Calculated properties

Crystal	Symmetry	Case	Functional	Remark	Result	measured
In<sub>2</sub>AlN<sub>3</sub>	Immm	lattice parameters set to Sc<sub>2</sub>AlN<sub>3</sub> values	LDA	-	hole effective mass m<sub>h</sub>* harmonically averaged over directions 0.517 m_0	-
ordered W<sub>0.5</sub>Mo<sub>0.5</sub>SSe	P-6m2	+1.5% (0001) biaxial strain	optB88-vdW	-	calculated E<sub>g</sub>^dir 0.509 eV	W0.5Mo0.5SSe (alloy, P63/mmc): optical gap 1.74 eV (nanostructure, UV-Vis absorbance)
Y2O3	P21/m	-0.75% biaxial strain in the (010) plane	PBE	-	average electron effective mass 0.98 m_0	-
AgInB4C4	P2/m	-	revTPSS	doubtful: it includes the strain energy of another functional's geometry	formation energy from the elements 0.28 eV atom⁻¹	-